Calculated properties

Calculations on K3Co2O4 [Cmcm] with PBE+U yield a cell parameter a of 6.147 angstrom, a unit-cell parameter b of 9.234 angstrom and a length of lattice vector c of 10.69 angstrom.
With PBE+D3(BJ), we obtain for 2H-tungsten diselenide ((0001)-plane biaxial strain: -0.5%) a cell parameter a of 3.264 angstrom, a length of lattice vector c of 12.81 angstrom, a mass per unit volume of 9.598 g/cm3, an average nearest-neighbor distance ⟨d_NN⟩ of 2.533 angstrom, a distance from tungsten to the closest atom in its first coordination shell of 2.533 angstrom and a first-shell W bond distance (max.) of 2.533 angstrom. Experimentally, unstrained WSe2 (2H, P63/mmc) has a = 3.286 Å. Experimentally, unstrained WSe2 (hexagonal, P63/mmc) has a density of 9.2 g/cm³ (298 K).
Calculations on Sn3Si7 [R3m] (-2.4% biaxial strain in the (0001) plane) with DFT-r2SCAN yield a cell parameter a of 3.991 angstrom, a length of lattice vector c of 50.81 angstrom, a mass per unit volume of 3.929 g/cm3, an average nearest-neighbor distance ⟨d_NN⟩ of 2.426 angstrom, a distance from tin to the closest atom in its first coordination shell of 2.512 angstrom and a first-shell Sn bond distance (max.) of 2.604 angstrom.
With DFT-PBE, we obtain for Fe6GaSn [P-6m2] (under 5 GPa pressure) a cell parameter a of 5.260 angstrom, a length of lattice vector c of 4.232 angstrom, a mass per unit volume of 8.573 g/cm3, an average nearest-neighbor distance ⟨d_NN⟩ of 2.517 angstrom, a distance from iron to the closest atom in its first coordination shell of 2.434 angstrom and a first-shell Fe bond distance (max.) of 2.825 angstrom.
With PBE+D3(BJ), we obtain for HfVPtTe6 [P3m1] ((0001)-plane biaxial strain: +0.75%) a cell parameter a of 3.932 angstrom, a length of lattice vector c of 17.65 angstrom, a mass per unit volume of 8.364 g/cm3, an average nearest-neighbor distance ⟨d_NN⟩ of 2.761 angstrom, a distance from platinum to the closest atom in its first coordination shell of 2.671 angstrom and a first-shell Pt bond distance (max.) of 2.676 angstrom.
With DFT-r2SCAN, we obtain for SnGeSi2O8 [Pm] (+0.8% strain applied along the [001] axis) a cell parameter a of 4.338 angstrom, a unit-cell parameter b of 2.859 angstrom, a length of lattice vector c of 8.933 angstrom, a mass per unit volume of 5.628 g/cm3, an average nearest-neighbor distance ⟨d_NN⟩ of 1.832 angstrom and a distance from tin to the closest atom in its first coordination shell of 1.987 angstrom.
With DFT-PBEsol, we obtain for cobalt (Co) [Fm-3m] a cell parameter a of 3.462 angstrom, a mass per unit volume of 9.431 g/cm3 and an average nearest-neighbor distance ⟨d_NN⟩ of 2.448 angstrom. When it is measured, a = 3.552 Å (α, fcc, phase stable above 400 C) and the density is 8.7 g/cm³ (β, fcc (A1), 291 K).
Calculations on BaAl2SnO6 [P4/mmm] (under 1.5 GPa pressure) with DFT-r2SCAN yield a cell parameter a of 3.791 angstrom, a length of lattice vector c of 7.360 angstrom, a mass per unit volume of 6.373 g/cm3, an average nearest-neighbor distance ⟨d_NN⟩ of 2.000 angstrom and a mean bond length between the Sn site and its 12 nearest neighbours of 2.545 angstrom.
Calculations on SnGeS2 [Pmn21] with rev-vdW-DF2 yield a cell parameter a of 3.850 angstrom, a unit-cell parameter b of 10.89 angstrom, a length of lattice vector c of 4.323 angstrom, a mass per unit volume of 4.679 g/cm3, an average nearest-neighbor distance ⟨d_NN⟩ of 2.556 angstrom and a distance from tin to the closest atom in its first coordination shell of 2.661 angstrom.
Calculations on barium metasilicate (BaSiO3) [Amm2] with DFT-PBEsol yield a cell parameter a of 3.192 angstrom, a unit-cell parameter b of 6.334 angstrom, a length of lattice vector c of 6.505 angstrom, a mass per unit volume of 5.389 g/cm3, an average nearest-neighbor distance ⟨d_NN⟩ of 1.863 angstrom and a distance from oxygen to the closest atom in its first coordination shell of 1.620 angstrom. In the lab, BaSiO3 (P212121) shows a density of 4.4 g/cm³ (given as specific gravity).
Calculations on orthorhombic osmium diboride (under 12 GPa pressure) with DFT-r2SCAN yield a cell parameter a of 2.841 angstrom, a unit-cell parameter b of 4.638 angstrom, a length of lattice vector c of 4.044 angstrom, a mass per unit volume of 13.20 g/cm3, an average nearest-neighbor distance ⟨d_NN⟩ of 1.917 angstrom and a distance from boron to the closest atom in its first coordination shell of 1.798 angstrom. Experimentally, OsB2 (Pmmn) has a = 4.684, b = 2.871, c = 4.075 Å (on the paper's own axes). Experimentally, OsB2 (Pmmn) at ambient pressure has a density of 12.828 g/cm³ (X-ray).
With DFT-PBEsol, we obtain for RuCoSi4 [R-3m] (under 2 GPa pressure) a cell parameter a of 3.728 angstrom, a length of lattice vector c of 20.15 angstrom, a mass per unit volume of 5.595 g/cm3, an average nearest-neighbor distance ⟨d_NN⟩ of 2.294 angstrom, a distance from ruthenium to the closest atom in its first coordination shell of 2.424 angstrom and a first-shell Ru bond distance (max.) of 2.528 angstrom.
With PBE+D3(BJ), we obtain for Zn2NCl [R3m] (-1% biaxial strain in the (0001) plane) a cell parameter a of 3.408 angstrom, a length of lattice vector c of 19.39 angstrom, a mass per unit volume of 4.601 g/cm3, an average nearest-neighbor distance ⟨d_NN⟩ of 2.043 angstrom, a distance from chlorine to the closest atom in its first coordination shell of 2.425 angstrom and a first-shell Cl bond distance (max.) of 2.425 angstrom.
With DFT-PBEsol, we obtain for PrCoMnSi2 [I-4m2] a cell parameter a of 3.956 angstrom, a length of lattice vector c of 9.443 angstrom, a mass per unit volume of 6.987 g/cm3 and an average nearest-neighbor distance ⟨d_NN⟩ of 2.429 angstrom.
With DFT-PBEsol, we obtain for Ga2NP [P3m1] a cell parameter a of 3.514 angstrom, a length of lattice vector c of 17.34 angstrom, a mass per unit volume of 4.954 g/cm3, an average nearest-neighbor distance ⟨d_NN⟩ of 2.086 angstrom, a distance from phosphorus to the closest atom in its first coordination shell of 2.245 angstrom and a first-shell P bond distance (max.) of 2.362 angstrom.
Calculations on BaCaTi2O6 [I-42m] with DFT-PBEsol yield a cell parameter a of 5.506 angstrom, a length of lattice vector c of 7.887 angstrom, a mass per unit volume of 5.127 g/cm3 and an average nearest-neighbor distance ⟨d_NN⟩ of 2.094 angstrom.